Simulation summary

1. zinc blende AlN with Zn on 25% of the cation sites and V on 12.5% of the cation sites, stress-free, one quasi-random Al30Zn12V6N48 cell: r2SCAN meta-GGA (remark: not checked against measurements) lattice parameter a 4.435 angstrom
2. Mg and Hf co-doped wurtzite GaN (4.17% and 4.17% of cation sites, respectively), stress-free, Ga44Mg2Hf2N48 SQS supercell, one configuration: DFT (PBEsol) (remark: not checked against measurements) lattice parameter a 3.206 angstrom, lattice constant c 5.199 angstrom
3. anti-CdI2-type dititanium oxide (space group No. 164): r2SCAN meta-GGA lattice parameter a 2.952 angstrom, lattice parameter c 4.811 angstrom [observed: a = 2.96 Å (anti-CdI2 type, 298 K)]
4. Sc-doped wurtzite GaN with Sc on 16.7% of cation sites, stress-free, Ga40Sc8N48 SQS supercell, one configuration: r2SCAN+rVV10 lattice parameter a 3.235 angstrom, lattice constant c 5.196 angstrom
5. wurtzite AlN with B on 12.5% of the cation sites and Y on 12.5% of the cation sites, stress-free, one quasi-random Al36B6Y6N48 cell: HSE06 hybrid DFT (remark: not checked against measurements) lattice parameter a 3.166 angstrom, lattice constant c 4.982 angstrom
6. Lu-doped wurtzite Ga0.75Sc0.25N with Lu on 4.17% of cation sites, stress-free, Ga34Sc12Lu2N48 SQS supercell, one configuration: r2SCAN meta-GGA (remark: not checked against measurements) lattice parameter a 3.297 angstrom, lattice constant c 5.215 angstrom
7. wurtzite GaN with Ca on 8.33% of the cation sites and Si on 8.33% of the cation sites, stress-free, one quasi-random Ga40Ca4Si4N48 cell: r2SCAN+rVV10 (remark: not checked against measurements) lattice parameter a 3.201 angstrom, lattice constant c 5.211 angstrom
8. cation-codoped polar orthorhombic Hf0.5Zr0.5O2 containing La (6.25% of cation sites) and P (6.25% of cation sites), stress-free, Hf14Zr14La2P2O64 SQS supercell, one configuration: DFT-LDA (remark: not checked against measurements; the polar phase is strongly distorted; a more distorted form of the stress-free polar phase is lower) lattice parameter a 5.235 angstrom, b-axis lattice parameter 5.031 angstrom, lattice constant c 5.067 angstrom
9. rock salt AlN with Y on 8.33% of the cation sites, stress-free, one quasi-random Al44Y4N48 cell: DFT-LDA (remark: not checked against measurements) lattice parameter a 4.105 angstrom
10. layered hexagonal (held flat) Al0.67Sc0.33N with Ca on 18.8% of the cation sites and compensating vacancies on 6.25% of the N sites, stress-free, one quasi-random Al23Sc16Ca9N45 cell: r2SCAN meta-GGA (remark: not checked against measurements) lattice parameter a 3.565 angstrom, lattice constant c 4.466 angstrom
11. Hf0.5Zr0.5O2:La (Pca2₁, 12.5% cation-site substitution, 3.12% of O sites vacant for charge balance), (001)-oriented film at 0% biaxial strain, single Hf14Zr14La4O62 special quasirandom structure: DFT (PBEsol) (remark: not checked against measurements) lattice parameter a 5.279 angstrom, b-axis lattice parameter 5.106 angstrom, lattice constant c 5.151 angstrom
12. B1 lutetium monosulfide: RPBE lattice parameter a 5.4362 angstrom [observed: a = 5.323 Å (diffraction)]
13. Mg+Nb co-substituted rocksalt GaN (cation-site fractions: 16.7% Mg, 8.33% Nb), stress-free, Ga36Mg8Nb4N48 SQS supercell, one configuration: DFT-LDA (remark: not checked against measurements) lattice parameter a 4.229 angstrom
14. cubic Au2TiAl (space group No. 225): r2SCAN meta-GGA (remark: the lattice has imaginary phonons at 295 K in one or more functionals) lattice parameter a 6.412 angstrom
15. polar orthorhombic (Pca21) Hf0.5Zr0.5O2 with Y on 6.25% of the cation sites, Sc on 6.25% of the cation sites and compensating vacancies on 3.12% of the O sites, stress-free, one quasi-random Hf14Zr14Y2Sc2O62 cell: HSE06 hybrid DFT (remark: not checked against measurements; the polar phase is strongly distorted) lattice parameter a 5.229 angstrom, b-axis lattice parameter 5.076 angstrom, lattice constant c 5.106 angstrom
16. Y-doped wurtzite Al0.67Sc0.33N with Y on 16.7% of cation sites, (0001)-oriented film at -3% biaxial strain, single Al24Sc16Y8N48 special quasirandom structure: DFT-LDA (remark: not checked against measurements) lattice parameter a 3.290 angstrom, lattice constant c 5.131 angstrom
17. hexagonal HfPtAl (space group No. 190): r2SCAN meta-GGA lattice parameter a 7.092 angstrom, lattice parameter c 7.178 angstrom [observed: a = 7.092, c = 7.115 Å (polycrystal, X-ray powder diffraction)]
18. wurtzite Al0.75Sc0.25N with Ga on 16.7% of the cation sites, stress-free, one quasi-random Al28Sc12Ga8N48 cell: DFT-LDA lattice parameter a 3.207 angstrom, lattice constant c 5.003 angstrom
19. tetragonal rutile tin dioxide: DFT (PBEsol) lattice parameter a 4.772 angstrom, lattice parameter c 3.216 angstrom [observed: a = 4.73, c = 3.18 Å (cassiterite)]
20. hexagonal LaTiGe3 (space group No. 194): r2SCAN meta-GGA lattice parameter a 6.298 angstrom, lattice parameter c 5.948 angstrom [observed: a = 6.3, c = 5.915 Å (powder X-ray diffraction)]
21. anatase polymorph of TiO2, (101) epilayer, biaxial strain -2%, SG C2/m, parent anatase axes: DFT-LDA (remark: not checked against measurements) lattice parameter a 3.783 angstrom, unit cell parameter b 3.667 angstrom, lattice parameter c 9.382 angstrom, formula-unit volume 32.52 Å3, largest deviation of α, β or γ from 90° 2.4 °
22. layered hexagonal phase of Al0.75Sc0.25N with a gallium cation fraction of 25%, constrained to stay flat, stress-free, Al24Sc12Ga12N48 SQS supercell, one configuration: DFT-LDA lattice parameter a 3.381 angstrom, lattice constant c 4.302 angstrom
23. layered hexagonal phase of AlN with a lutetium cation fraction of 16.7%, constrained to stay flat, wz (0001) in-plane lattice, ε_∥ = -1%, 1 SQS, Al40Lu8N48: DFT (PBEsol) (remark: not checked against measurements) lattice parameter a 3.182 angstrom, lattice constant c 4.605 angstrom
24. L12 PdCu3 (space group Pm-3m): RPBE lattice parameter a 3.7612 angstrom [observed: a = 3.722 Å (L1_2)]
25. zincblende AlN with 50% In cation substitution, stress-free, Al24In24N48 SQS supercell, one configuration: DFT-LDA (remark: not checked against measurements) lattice parameter a 4.633 angstrom
26. anatase TiO2 supercell of 8 formula units with 2 Ti replaced by In and 2 Li added interstitially, lowest-energy config. found, stress σ = 0, s.g. P1, ideal anatase axes a ≤ b: r2SCAN+rVV10 (remark: not checked against measurements) lattice parameter a 3.896 angstrom, unit cell parameter b 3.944 angstrom, lattice parameter c 9.666 angstrom, formula-unit volume 37.13 Å3, largest deviation of α, β or γ from 90° 0.7 °
27. delta-AuSn (space group No. 194): r2SCAN meta-GGA lattice parameter a 4.3543 angstrom, lattice parameter c 5.6061 angstrom [observed: a = 4.322, c = 5.523 Å (NiAs-type hexagonal, literature experimental structure)]
28. polar orthorhombic (Pca21) Hf0.5Zr0.5O2 with Ga on 6.25% of the cation sites, Sc on 6.25% of the cation sites and compensating vacancies on 3.12% of the O sites, stress-free, one quasi-random Hf14Zr14Ga2Sc2O62 cell: r2SCAN+rVV10 (remark: not checked against measurements; a more distorted form of the stress-free polar phase is lower) lattice parameter a 5.242 angstrom, b-axis lattice parameter 5.036 angstrom, lattice constant c 5.063 angstrom
29. Zn and W co-doped wurtzite AlN (6.25% and 2.08% of cation sites, respectively), stress-free, Al44Zn3WN48 SQS supercell, one configuration: HSE06 hybrid DFT (remark: not checked against measurements) lattice parameter a 3.124 angstrom, lattice constant c 4.990 angstrom
30. Ca3Zr2O7 (Ruddlesden-Popper), (001) film at -2% biaxial strain, space group Cmc21, the ideal Ruddlesden-Popper cell's axes a ≤ b: DFT (PBEsol) (remark: not checked against measurements) lattice parameter a 3.942 angstrom, unit cell parameter b 3.942 angstrom, lattice parameter c 20.066 angstrom, formula-unit volume 155.92 Å3, ⟨B–X–B⟩ angle (B = octahedral cation, X = bridging anion) 144.7 °
31. cation-codoped polar orthorhombic Hf0.5Zr0.5O2 containing Gd (12.5% of cation sites) and Nb (12.5% of cation sites), stress-free, Hf12Zr12Gd4Nb4O64 SQS supercell, one configuration: HSE06 hybrid DFT (remark: not checked against measurements) lattice parameter a 5.297 angstrom, b-axis lattice parameter 5.078 angstrom, lattice constant c 5.108 angstrom
32. (010) 180° DW in polar Pca21-phase Hf0.929Ce0.071O2, tetragonal component switched, polar layers matched across the boundary, locally orthorhombic Pbca, one sample of random alloy disorder on 168 sites: r2SCAN+rVV10 single-domain lattice constant a 5.254 angstrom, lattice constant b (of a single domain) 5.051 Å, c (single domain) 5.076 angstrom